Benchmark for NH4B5O6(OH)4·2H2O (Aea2)

Density: expt.: 1.58 g/cm³ (orthorhombic) | calculated: r2SCAN+rVV10 1.65 g/cm³
Volume: expt.: 9.50 Å³/atom (93 K, diffraction) | calculated: r2SCAN+rVV10 9.15 Å³/atom